DFT results

The (031) surface of Er3Pt (Pnma) was studied in DFT (r2SCAN), where its work function equals 3.39 eV.

Within DFT (PBEsol), HoFeC2 (Amm2, no. 38) is found to have a shear modulus of 89 GPa and a Young's modulus of 230 GPa.

tetragonal zircon BiVO4 (I41/amd, no. 141) (temperature: 300, grain: 20) was studied in DFT (PBEsol), where its lattice thermal conductivity in its best direction at 300 K by the Boltzmann equation in PBEsol equals 3.00 W/(m K), its mean lattice thermal conductivity with one isotope of each element at 300 K by the Boltzmann equation in PBEsol equals 2.32 W/(m K), its share of the heat-carrying phonons' scattering that is by four-phonon collisions at 300 K by the Boltzmann equation in PBEsol equals 15.1 %, its free path beyond which half of the heat is carried at 300 K by the Boltzmann equation in PBEsol equals 11.2 nm, its lattice thermal conductivity along a at 300 K by the Boltzmann equation in PBEsol equals 1.97 W/(m K) and its lattice thermal conductivity along b at 300 K by the Boltzmann equation in PBEsol equals 1.97 W/(m K). Experiment gives BiVO4 (C2/c) a thermal conductivity of 1.74 W/(m K) (polycrystal, 96% dense, 295 K, laser flash diffusivity with DSC heat capacity).

BaSr2Ag4 (Immm) was studied in DFT (r2SCAN), where its product of λ and the phonons' mean square energy in r2SCAN, with any correction for spin-orbit coupling equals 19 meV² and its logarithmic mean energy of the phonons that couple in r2SCAN, with any correction for spin-orbit coupling equals 7.9 meV.

Nb4C3 (C2/m, no. 12) was studied in DFT (r2SCAN), where its density equals 7.68 g/cm³, its energy above competing phases equals 8 meV/atom, its cohesive energy equals 7.61 eV/atom and its states at Fermi level equals 0.40 per eV per atom.

Within r2SCAN+U, Ba5Y8Mn4O21 (I4/m) is found to have a formation energy of -3.28 eV/atom.

Within r2SCAN+rVV10, Y6Ir5 (Immm, no. 71) is found to have a formation energy of -0.82 eV/atom.

Within DFT (r2SCAN), ThW2SiC (Cmcm, no. 63) is found to have a magnetic moment of 0.00 μB/atom.

ordered Cd0.5Zn0.5Se (P-4m2, no. 115) was studied in r2SCAN+rVV10, where its bulk modulus equals 60 GPa.

A (11-20) slab of CaY3In4 (R-3m, no. 166) was studied in r2SCAN+rVV10, where its work function equals 3.55 eV.

half-Heusler ThNiSn (temperature: 300, mass of: Th, mass: 118.7) was studied in Boltzmann equation in r2SCAN, with Th's mass set to 118.7, where its share of the lattice thermal conductivity that is tunnelling between modes at 300 K by the Boltzmann equation in r2SCAN, with one element's mass changed equals 1.28 %, its share of the heat-carrying phonons' scattering that is by four-phonon collisions at 300 K by the Boltzmann equation in r2SCAN, with one element's mass changed equals 14.3 %, its free path beyond which half of the heat is carried at 300 K by the Boltzmann equation in r2SCAN, with one element's mass changed equals 21.0 nm, its lattice thermal conductivity along a at 300 K by the Boltzmann equation in r2SCAN, with one element's mass changed equals 8.08 W/(m K), its lattice thermal conductivity along b at 300 K by the Boltzmann equation in r2SCAN, with one element's mass changed equals 8.08 W/(m K) and its lattice thermal conductivity along c at 300 K by the Boltzmann equation in r2SCAN, with one element's mass changed equals 8.08 W/(m K).

NaLiMgGe (F-43m) was studied in Meep, on r2SCAN+rVV10 with the gap of HSE06, where its wire-grid extinction ratio at 248 nm equals 21.5 dB and its wire-grid transmittance at 248 nm equals 56 %.

Within derived from AMSET without the carriers' screening of phonons (r2SCAN's bands fitted to HSE06's, with spin-orbit coupling), and from the phonons' Boltzmann equation (r2SCAN+rVV10), Rb2Te3 (Pnma, no. 62) is found to have a peak figure of merit with holes at 600 K for the lattice scaled from 300 K of 0.513.

Within a thermal average over PBEsol's bands (fitted to HSE06's, with spin-orbit coupling), Al5As3Se3 (Cm, no. 8) (carriers: both) is found to have a holes' conductivity mass on HSE06's bands of 0.946 mₑ.

Sr3UO6 (P21/c, no. 14) was studied in DFT (r2SCAN), where its density equals 6.13 g/cm³, its energy above competing phases equals 6 meV/atom and its cohesive energy equals 6.14 eV/atom.

delafossite YCuO2 (R-3m, no. 166) was studied in DFT (r2SCAN), where its shear modulus equals 37 GPa and its Young's modulus equals 101 GPa.

Within DFT (r2SCAN), ZrMnSi (Pnma) is found to have a magnetic moment of 0.00 μB/atom.

Within r2SCANh, SrLa2Bi2Mg3O12 (P1, no. 1) is found to have a volume of 12.9 Å³/atom.

Within PBEsol, from the optical spectrum, Co2ZnSi (P4/mmm, no. 123) (wavelength: 555, thickness: 200) is found to have a plasma energy of the free electrons of 4.48 eV.

Mg4V2O9 (P-3c1) was studied in hybrid DFT (HSE06), where its calculated least direct gap equals 3.56 eV.

CdInSbTe (R3m) was studied in hybrid DFT (HSE06), where its calculated band gap equals 0.73 eV.

FeCo3Ge (Cmcm) was studied in DFT (PBEsol), where its mean spin polarisation of a current that phonons alone scatter equals 95 %, its largest spin polarisation along any direction of a current that phonons alone scatter equals 99 %, its size of the mean spin polarisation of a current that phonons alone scatter equals 95 % and its phonon-limited resistivity at 300 K along the best direction equals 8.63 μΩ cm.

Ag5Te3 (I4/mcm, no. 140) was studied in r2SCAN+rVV10, where its shear modulus equals 16 GPa and its Young's modulus equals 42 GPa.

Sc3GaN2 (P63/mmc) was studied in phonons alone in r2SCAN, at 300 K, where its mean free path of electrons at 300 K in r2SCAN, with any correction for spin-orbit coupling equals 4.9 nm and its phonon-limited resistivity at 300 K in r2SCAN, with any correction for spin-orbit coupling equals 49.10 μΩ cm.

Mn2FeGe3 (Cmmm) was studied in DFT (r2SCAN), where its formation energy equals -0.08 eV/atom.

Within r2SCAN+rVV10, Nb3N2 (R-3c, no. 167) is found to have a shear modulus of 133 GPa and a Young's modulus of 345 GPa.

Hf2AlN MAX phase (P63/mmc) was studied in Eliashberg theory (on r2SCAN's linear response, with PBEsol's spin-orbit correction), where its Sommerfeld coefficient γ in r2SCAN, with any correction for spin-orbit coupling equals 4.15 mJ/(mol K²), its superconducting temperature by anisotropic Eliashberg theory in r2SCAN, with any correction for spin-orbit coupling equals 0.0 K, its electron-phonon coupling λ equals 0.33, its superconducting temperature by isotropic Eliashberg theory equals 0.0 K, its product of λ and the phonons' mean square energy in r2SCAN, with any correction for spin-orbit coupling equals 340 meV² and its logarithmic mean energy of the phonons that couple in r2SCAN, with any correction for spin-orbit coupling equals 23.2 meV.

Within r2SCAN+rVV10, from the elastic constants, Mg2HgTe3 (Cc, no. 9) is found to have a longitudinal sound speed of a polycrystal of 3.32 km/s, a shear sound speed of a polycrystal of 1.59 km/s and a Debye temperature from the elastic constants of 163 K.

defect chalcopyrite HgGa2Te4 (I-4) was studied in DFT (r2SCAN), where its shear modulus equals 18 GPa and its Young's modulus equals 45 GPa.

The (110) surface of Hg3BeSe4 (I-42m) was studied in r2SCAN+rVV10, where its surface energy equals 0.38 J/m2.

Within DFT (r2SCAN), BaCu2S2 (Pnma, no. 62) is found to have a volume of 19.3 Å³/atom. As measured, it has a volume of 19.51 Å³/atom (diffraction).

Within DFT (r2SCAN), SiS (Cmcm) is found to have a shear modulus of 16 GPa and a Young's modulus of 40 GPa.